DFT results

We ran PBE0@PBE on orthorhombic Zn2SSe (space group Pmc21, #26) and found that its computed band gap is 3.6 eV.

We ran HSEsol on Ba2Pb2Hf2ZrTiO12 (space group Fmmm) and found that its computed band gap is 4.0 eV.

When rhombohedral Au6CdZrS6 (space group R3, #146) is calculated with DFT-PBE, the computed band gap is 0.6 eV.

We ran DFT-PBE on monoclinic HgIn2Se4 (space group C2, #5) and found that its computed band gap is 0.8 eV. Experiment gives HgIn2Se4 (I-4) a band gap of 1.45 eV.

We ran LAK on tetragonal BaCaH4Ge2O8 (space group I-4, #82) and found that its computed band gap is 4.9 eV.

When Sr2PbO4-type Cd2SnO4 is calculated with HSE06@PBE, the computed band gap is 2.0 eV.

We ran DFT-PBEsol on orthorhombic Mn3Co2IrGe6 (space group Cmmm, #65) and found that its computed band gap is 0.0 eV.

When trigonal MgBe2As2 (space group P-3m1, #164) is calculated with DFT-PBEsol, the computed band gap is 0.4 eV.

When a (100) surface slab of Ga2Al3As5 (about 8 Å thick ({110} on the underlying cubic axes), with P for the outermost As) is calculated with DFT-PBE, the computed band gap is 1.3 eV.

We ran DFT (LDA) on a (0001) film of In (about 14 Å thick, with Sn for the outermost In) and found that its computed band gap is 0.0 eV.

When rock-salt BaS is calculated with PBE0@PBE, the computed band gap is 3.7 eV. As measured, it has a band gap of 3.8 eV (rock salt).

When monoclinic PbCrO4 is calculated with AM05, the computed band gap is 1.8 eV. Experiment gives it a band gap of 2.3 eV.

When orthorhombic TiSnF8 (space group Cmmm, #65) is calculated with PBE0, the computed band gap is 6.6 eV.

When the (0001) surface of Mg3P2 (space group P-3m1) (13.0 Å film) is calculated with DFT-HSE06, the computed band gap is 2.4 eV. When bulk Mg3P2 (Ia-3) is measured, the band gap is 1.6 eV (approximate value).

We ran HSE03 on the (100) face of orthorhombic MgGeN2 (13.8 Å film) and found that its computed band gap is 2.4 eV. Measurements on MgGeN2 (Pna21) find a band gap of 4.28 eV (film, optical transmittance).

We ran DFT-PBE on the (010) surface of Li2GaAlO4 (space group C2/m) (5.7 Å film) and found that its computed band gap is 3.1 eV.

When ZnTe (space group F-43m) is calculated with HSEsol, the computed band gap is 1.9 eV. As measured, it has a band gap of 2.3 eV (bulk).

When the (001) face of rutile HfO2 (4.8 Å film) is calculated with HSE06@PBE, the computed band gap is 4.1 eV. In experiments on bulk HfO2 (monoclinic, P21/c), the band gap is 5.7 eV.

When the (11-20) face of hexagonal MnBi (space group P63/mmc, #194) (4.2 Å film) is calculated with WC, the computed band gap is 0.0 eV. As measured, bulk MnBi (low-temperature phase, NiAs type, P63/mmc) has a band gap of 0 eV (metallic, no gap).

When a 2D form of rhombohedral TlGaSeTe (space group R3m, #160) (3 layers) is calculated with PBEsol+D3, the computed band gap is 0.0 eV.

We ran RPBE on rhombohedral TiTaC2 (space group R-3m, #166) and found that its computed band gap is 0.0 eV.

We ran RPBE on hexagonal CaAgP (space group P-62m, #189) and found that its computed band gap is 0.0 eV.

When monoclinic Al3GaPAs2Sb (space group Cm, #8) is calculated with HSE06+D3(BJ)-ATM, the computed band gap is 1.2 eV.

We ran DFT-PBE on the (101) face of tetragonal AuTl2 (space group I4/mcm, #140) (6.8 Å film) and found that its computed band gap is 0.0 eV. Experimentally, bulk AuTl2 (CuAl2 type (C16), metastable, I4/mcm) has a band gap of 0 eV (a metal, no gap).

When the (110) face of tetrataenite (NiFe) (10.5 Å film) is calculated with DFT (LDA), the computed band gap is 0.0 eV.

We ran DFT-r2SCAN on the (010) face of orthorhombic Ta2CSe (space group Imm2, #44) (9.7 Å film) and found that its computed band gap is 0.0 eV.

When a sheet of Al2In3GaSe6 is calculated with DFT-r2SCAN, the computed band gap is 2.3 eV.

We ran DFT-HSE06 on the (001) face of rock-salt CaTe (space group Fm-3m, #225) (18.9 Å film) and found that its computed band gap is 2.4 eV. In the lab, bulk CaTe (Fm-3m) shows an optical gap of 4.1 eV.

When the (010) face of monoclinic Ga2GeSiO7 (space group Cm, #8) (4.1 Å film) is calculated with r2SCAN+D3(BJ), the computed band gap is 1.4 eV.

When the (10-10) surface of Ge3Si (space group P63mc) (3.4 Å film, hydrogen-capped) is calculated with DFT-PBEsol, the computed band gap is 1.6 eV.

When monoclinic Cs2HfS3 (space group P21/m, #11) is calculated with DFT-PBEsol, the computed band gap is 1.5 eV.

We ran optB88-vdW on NbVN2 (space group P3m1) and found that its computed band gap is 0.0 eV.